Computed values

Ag3AuSe2 (space group R32), -2% [11-20] uniaxial strain by r2SCAN+SOC (remark: doubtful: the gap is so narrow that the bands may be crossed or inverted) -> calculated smallest direct gap 0.668 eV [measured: unstrained Ag3AuSe2 (I4132): band gap 0.9 eV (powder, diffuse reflectance)]
CsNdS2 (space group P63/mmc), at 1 GPa by SOGGA -> largest spin moment on one atom 2.899 μB
In5P3As2 (space group Imm2) by PBEsol -> volume 26 Å³ per atom
Al4BAs3Sb2 (space group R3m), at 2 GPa by PBE0 -> calculated band gap 0.5 eV
AuZn5 (space group P-62m) by HISS+SOC -> volume 15 Å³ per atom
KTlH2Br4 (space group I422) by PET-MAD-S 1.6 (machine-learned potential) -> elastic constant C44 5.92 GPa, Poisson's ratio (Hill average) 0.289, longitudinal speed of sound in a polycrystal 2.439 km/s, transverse speed of sound in a polycrystal 1.329 km/s, elastic Debye temperature 145.3 K
Cs2CaCdBr6 (space group Fm-3m) by PET-MAD-S 1.6 (machine-learned potential) -> lowest optical phonon at the zone centre (negative if imaginary) -49.25 cm⁻¹
ZnYPd2 (space group P4/mmm) by PBEsol -> lowest optical phonon at the zone centre (negative if imaginary) 100.4 cm⁻¹
SrMnCoP2 (space group I-4m2), same cell size and shape as SrMnIrP2 by HSE06 -> density of states within about 0.2 eV of the Fermi level 0.361 states/eV per atom
HfSc3In4 (space group I4/mmm) by HSE06 -> volume 22 Å³ per atom
LaRuGe2 (space group R-3m) by HSE06 -> density of states within about 0.2 eV of the Fermi level 0.521 states/eV per atom, mean Fermi velocity 4.862 10⁵ m/s, elastic constant C11 200.1 GPa, elastic constant C12 133.1 GPa, elastic constant C13 74.35 GPa, elastic constant C33 140.7 GPa
ThNBr (space group P4/nmm), (001) biaxial strain, ε = -0.5% by PBEsol (remark: doubtful: it relaxed to a cell whose proportions differ from the given one's by over 8%; without LO-TO splitting) -> highest zone-center phonon frequency 560 cm⁻¹
SrAgSi3 (space group I4mm) by HSE06 -> density of states within about 0.2 eV of the Fermi level 0.187 states/eV per atom
Nb5Ru (space group P4/mmm), +1.6% [100] uniaxial strain by WC -> density of states within about 0.2 eV of the Fermi level 0.801 states/eV per atom
W2Ni (space group I4/mcm) by HSE06 -> bulk modulus 319 GPa
hawleyite (CdS), -0.5% [001] uniaxial strain by rVV10 -> volume 26 Å³ per atom [measured: unstrained CdS (F-43m): volume 24.81 Å³/atom (diffraction)]